We ran TM on a neutral missing cobalt atom (V(Co)) in tetragonal NiCo2Te4 (space group I4_1/amd) (28 atoms per supercell) and found that its density of states within about 0.4 eV of the Fermi energy is 0.527 states/eV per atom.

When niobium replacing osmium (Nb(Os)) in monoclinic OsClBr3 (space group Cc) (1 of 6 replaced) is calculated with r2SCAN+rVV10, the net spin magnetic moment per cell is 9 μB and the largest atomic spin magnetic moment is 1.212 μB.

When a neutral missing phosphorus atom (V(P)) (next to 4 B) in monoclinic AlB2P2As (space group P2_1) (supercell size: 48 atoms, reference: pure elements) is calculated with BEEF-vdW (remark: doubtful: it includes the strain energy of another functional's geometry), the E_f is 4.6 eV.

We ran PET-OMat-S (machine-learned potential) on neutral nitrogen at an interstitial site (N(i)) in orthorhombic Pd5CuIn2 (space group Pbam) (supercell size: 32 atoms, reference: pure elements) and found that its E_f is 2.2 eV.

We ran HSE06 on I substituting for Te (site 1 of 4) in TiMo3Te8 (space group Cm) (1 in 16) and found that its density of states within about 0.4 eV of the Fermi energy is 0.202 states/eV per atom.

We ran r2SCAN on a tetragonal AgCu3(110) slab (space group P4/mmm) (d_slab = 7.6 Å) and found that its mean nearest-neighbour distance is 2.490 Å, its height difference between the highest and lowest nuclei in the film is 6.076 Å and its separation of the closest pair of atoms is 2.415 Å.

We ran PBEsol on FeIr2 (space group P21/m) and found that its density of states within about 0.4 eV of the Fermi energy is 1.080 states/eV per atom and its largest atomic spin magnetic moment is 2.242 μB.

When P substituting for Si (site 2 of 2) in ZrNb2Si2C5 (space group P3m1) (1 in 8) is calculated with optB86b-vdW (remark: doubtful: it includes the strain energy of another functional's geometry), the substitution energy is 1.1 eV.

We ran PBEsol on gold replacing germanium (Au(Ge)) in orthorhombic Ag2GeSiTe4 (space group Fmm2) (1 of 4 replaced) (remark: doubtful) and found that its substitution energy is 0.0 eV.

We ran r2SCAN on a neutral antimony antisite on the gold site (Sb(Au)) in cubic AuInSb (space group F-43m) (48 atoms per supercell) and found that its density of states within about 0.4 eV of the Fermi energy is 0.465 states/eV per atom.

We ran AM05 on orthorhombic Sr5CaZn6 (space group Cmmm) and found that its density of states within about 0.4 eV of the Fermi energy is 0.627 states/eV per atom.

We ran r2SCAN+rVV10 on germanium replacing aluminum (Ge(Al)) (site 1 of 4) in orthorhombic Al6As5Sb (space group Pmm2) (1 of 12 replaced) and found that its substitution energy is 1.8 eV.

We ran PBEsol on copper replacing gallium (Cu(Ga)) in tetragonal Mn2Ir2Co2GaSi (space group P-4m2) (1 of 4 replaced) and found that its density of states within about 0.4 eV of the Fermi energy is 0.471 states/eV per atom, its electron spin polarization in an energy window around EF is 68.21 %, its net spin magnetic moment per cell is 34.16 μB and its largest atomic spin magnetic moment is 3.217 μB.

We ran r2SCAN+SOC on a tetragonal Mg5PdCu4(110) slab (space group P4/mmm) (d_slab = 4.4 Å) and found that its calculated band gap is 0.0 eV.

When TiVO4 (space group I-4m2) is calculated with CHGNet 0.3.0 (machine-learned potential), the energy of mixing ΔE_mix (reference states: TiO2 and VO2, both in space group I41/amd) is 2.960 meV per atom.

We ran PBEsol on an orthorhombic BaCuMnSe3(110) slab (space group Cmcm) (d_slab = 7.6 Å) and found that its work function is 4.0 eV.

We ran PBEsol on a trigonal Li2SrSe2(11-20) slab (space group P-3m1) (d_slab = 12.9 Å) and found that its conduction band minimum below the vacuum level is 2.1 eV.

When a hexagonal Ta2NbVN4(11-20) slab (space group P-6m2) (d_slab = 7.2 Å) is calculated with MS-B86bl (remark: doubtful), the largest atomic spin magnetic moment is 1.429 μB.

When Sb substituting for S (site 5 of 8) in Sn3Pt2S8Se2 (space group P3m1) (1 in 24) is calculated with r2SCAN+D3(BJ), the substitution energy is 0.9 eV.

When CdI2 (space group P-3m1) is calculated with rVV10, the volume is 37 Å³/atom. Experimentally, CdI2 (P3m1) has a volume of 35.47 Å³/atom (diffraction).

When monoclinic Mn2Fe3Ni5 (space group P2/m) is calculated with SOGGA11 (remark: doubtful: the cells may be in different spin or electronic states, so their differences needn't come from the stated change), the density of states within about 0.4 eV of the Fermi energy is 1.262 states/eV per atom.

When silicon replacing germanium (Si(Ge)) in tetragonal PdNiGe (space group P4/nmm) (1 of 8 replaced) is calculated with PBEsol, the density of states within about 0.4 eV of the Fermi energy is 0.221 states/eV per atom.

When niobium replacing tantalum (Nb(Ta)) (site 2 of 2) in orthorhombic TaIr (space group Pmma) (dopant: Nb, 4.17%) is calculated with r2SCAN (remark: doubtful: the cells may differ in a second way, such as a distortion that only some of them made, so their differences needn't come from the stated change), the a-axis lattice constant is 13.80 Å, the lattice parameter b is 2.872 Å, the cell parameter along the c axis is 4.815 Å, the ⟨d⟩ from the doped site to its 12 NNs is 2.842 Å and the relative change in volume per atom is 0.260 %.

We ran r2SCAN+D3(BJ) on a sheet of WSSe (space group Pnnm) (2 layers) and found that its valence band maximum below the vacuum level is 5.3 eV.

When a hexagonal NbCo2(10-10) slab (space group P6_3/mmc) (d_slab = 12.2 Å) is calculated with PBEsol, the work function is 4.3 eV.

When the (10-10) surface of Hf3IrAu2Al3 (space group P-62m) (17.3 Å film) is calculated with HISS, the calculated band gap is 0.0 eV.

When a tetragonal Ir8Ni(100) slab (space group I4/mmm) (d_slab = 8.1 Å) is calculated with LDA (VWN) (remark: doubtful: it includes the strain energy of another functional's geometry), the γ_surf is 3.5 J/m^2.

When the (11-20) surface of Ta3MoGa2C2 (space group P3m1) (7.7 Å film) is calculated with r2SCAN+SOC, the work function is 4.0 eV.

When tetragonal AgLiCdSiSe4 (space group I-4) is calculated with GW (G0W0 from r2SCAN), the calculated band gap is 2.3 eV.

When iodine replacing selenium (I(Se)) in triclinic NbMoS3Se (space group P1) (1 of 6 replaced) is calculated with rVV10, the density of states within about 0.4 eV of the Fermi energy is 0.526 states/eV per atom.

We ran HLE17 on arsenic replacing tellurium (As(Te)) (next to 1 In and 2 Sb) in a sheet of BiInSb2Te6 (1 of 12 replaced) (remark: doubtful) and found that its work function is 6.3 eV.

We ran r2SCAN on niobium replacing tantalum (Nb(Ta)) in CrB-type TaB (1 of 14 replaced) and found that its substitution energy is 0.0 eV.